HSEsol gives Al31Sn16SbTe16 in P2 a computed band gap of 1.02 eV.
HSE predicts that BiOF in Pbcm has a computed band gap of 4.46 eV. When BiOF (P4/nmm) is measured, the band gap is 3.93 eV (powder, diffuse reflectance).
HSE predicts that ZnSc2Se4 in Fd-3m has a computed band gap of 1.01 eV. In experiments on it, the band gap is 1.35 eV (powder, diffuse reflectance).
HSE predicts that Al2SiO5 in C2/m has a computed band gap of 7.22 eV. In experiments on Al2SiO5 (Pnma), the band gap is 9.1 eV (single crystal, XPS valence edge plus core-level electron energy loss onset).
HSE predicts that Zn4SeS3 in P3m1 has a computed band gap of 2.84 eV.
DD-r2SCANH with spin-orbit coupling gives NaLaSe2 in I41/amd a computed band gap of 3.16 eV.
HSE gives AlNbCl8 in C2/c a computed band gap of 3.45 eV.
HSE predicts that MgGaI3 in Pnma has a computed band gap of 3.35 eV.
r²SCAN predicts that Hf2NbOs4Ga in P4/mmm has a computed band gap of 0.00 eV.
r2SCAN+rVV10 gives cadmium(II) sulfide in C2/m a computed band gap of 1.67 eV. In the lab, CdS (P63mc) shows a band gap of 2.42 eV.
HSE predicts that LiInSe in R-3m has a computed band gap of 0.64 eV.
HSEsol predicts that Hg26SiCS26 in R3m has a computed band gap of 0.48 eV.
HSE gives K4Bi3SbO12 in R3 a computed band gap of 2.98 eV.
r²SCAN gives CaZr3C2N2 in R-3m a computed band gap of 0.00 eV.
r²SCAN gives ZrCu2Si2 in P4/nmm a computed band gap of 0.00 eV.
DD-RSH-CAM with spin-orbit coupling predicts that LiHgBO3 in C2/c has a computed band gap of 4.43 eV.
HSE predicts that BeWH4CO4 in P63mc has a computed band gap of 6.33 eV.
HSE predicts that SnIr2TeSe2 in P21 has a computed band gap of 0.00 eV.
HSE predicts that Na4Mg2Al20O33F2 in R-3m has a computed band gap of 5.21 eV.
HSE gives Cd2TeSe in Cmmm a computed band gap of 1.59 eV.
HSE predicts that CsMgScSe2S in P21/m has a computed band gap of 3.00 eV.
HSE predicts that antifluorite dicalcium stannide has a computed band gap of 1.04 eV. Experiment gives Ca2Sn (Pnma) a band gap of 0.9 eV (298 K, from conductivity slope or optical absorption edge, not stated which).
r2SCAN-L predicts that PtTl in P6/mmm has a computed band gap of 0.00 eV.
HSE predicts that RbSrCaNF2 in P3m1 has a computed band gap of 2.24 eV.
HSE predicts that K2AlICl4 in Pbcm has a computed band gap of 4.25 eV.
HSE predicts that In2W3Mo3S6 in P-6 has a computed band gap of 0.50 eV.
r²SCAN predicts that Mn2Co4AlSb in I41/amd has a computed band gap of 0.00 eV.
HSE predicts that KCa7GaSn6Te7O42 in P1 has a computed band gap of 4.50 eV.
HSE gives GaGeSe in R-3m a computed band gap of 1.10 eV.
HSE predicts that NiCu10ZnGe4 in P21/m has a computed band gap of 0.00 eV.
HSEsol gives Mg6PdTi5Br36 in P321 a computed band gap of 2.31 eV.
HSE gives CsNa2Th4Mg6P6N4F in I4/mmm a computed band gap of 1.99 eV.